{"compound": "alpha-trimagnesium diantimonide", "system": "-1% uniaxial strain along [11-20]", "method": "PET-MAD-S 1.6+D3(BJ) (machine-learned potential)", "lowest optical phonon frequency at Γ (imaginary shown as negative) [1/cm]": 79.98}
{"compound": "Ti2CS", "space_group": "P63/mmc", "system": "at 2.5 GPa", "method": "DFT (LDA)", "atomic volume [Å3/atom]": 12, "experiment": "Ti2CS (P63/mmc) at ambient pressure: volume 12.49 Å³/atom (diffraction)"}
{"compound": "zinc-blende CdTe", "space_group": "F-43m", "system": "at 2 GPa", "method": "DFT-PBEsol", "orientation-averaged phonon thermal conductivity at 300 K [W m⁻¹ K⁻¹]": 4.948, "orientation-averaged phonon thermal conductivity at 300 K for isotopically pure material [W m⁻¹ K⁻¹]": 5.060, "experiment": "CdTe (sphalerite, F-43m) at ambient pressure: thermal conductivity 5.85 W/(m K) (300 K)"}
{"compound": "B2 BeRh", "method": "PET-OMAD-S (machine-learned potential)", "atomic volume [Å3/atom]": 10}
{"compound": "Cd3Se2Te", "space_group": "P-3m1", "method": "DFT-PBEsol", "DOS near EF (about ±0.2 eV) [states/eV per atom]": 0.248, "Voigt–Reuss–Hill shear modulus [GPa]": 27.54, "Hill Young's modulus EH [GPa]": 72.51, "elastic stiffness constant C11 [GPa]": 99.12, "elastic stiffness constant C12 [GPa]": 47.21, "elastic stiffness constant C13 [GPa]": 50.17}
{"compound": "TiWN", "space_group": "P4/nmm", "method": "DFT (LDA)", "remark": "doubtful: it includes the strain energy of another functional's geometry", "enthalpy of formation [eV per atom]": -0.7}
{"compound": "AlB2-type NbB2", "space_group": "P6/mmm", "system": "at 6 GPa", "method": "DFT-PBEsol", "DOS near EF (about ±0.2 eV) [states/eV per atom]": 0.330, "mean carrier speed at the Fermi energy [10⁵ m/s]": 8.424, "direction-averaged Drude plasma frequency [eV]": 8.660, "free-carrier plasma energy in the ab plane [eV]": 8.494, "c-axis Drude plasma frequency [eV]": 8.984, "directionally averaged resistivity–mean free path product [10⁻¹⁶ Ω m²]": 5.960}
{"compound": "periclase (magnesium monoxide)", "system": "-1.6% uniaxial strain along [001]", "method": "HSE06@PBE", "calculated min. direct gap [eV]": 6.583, "experiment": "unstrained MgO (Fm-3m): band gap 7.7 eV (direct, optical)"}